DFT results

rhombohedral Sn2PbSi in R3m, no. 160 was studied in r2SCAN, where its volume equals 32.7 Å³/atom.
tetragonal Hf2ZrSiO8 in I-4m2, no. 119 (biaxial ε_∥ = -0.75%, (001) plane) was studied in r2SCAN, where its volume equals 11.8 Å³/atom.
rhombohedral GeBi2Te4 in R-3m, no. 166 was studied in r²SCAN+rVV10, where its volume equals 32.7 Å³/atom. As measured, it has a volume of 29.61 Å³/atom (diffraction).
hcp scandium in P63/mmc, no. 194 was studied in SCAN, where its volume equals 25.0 Å³/atom. Experiment gives Sc (P63/mmc) a volume of 24.81 Å³/atom (diffraction).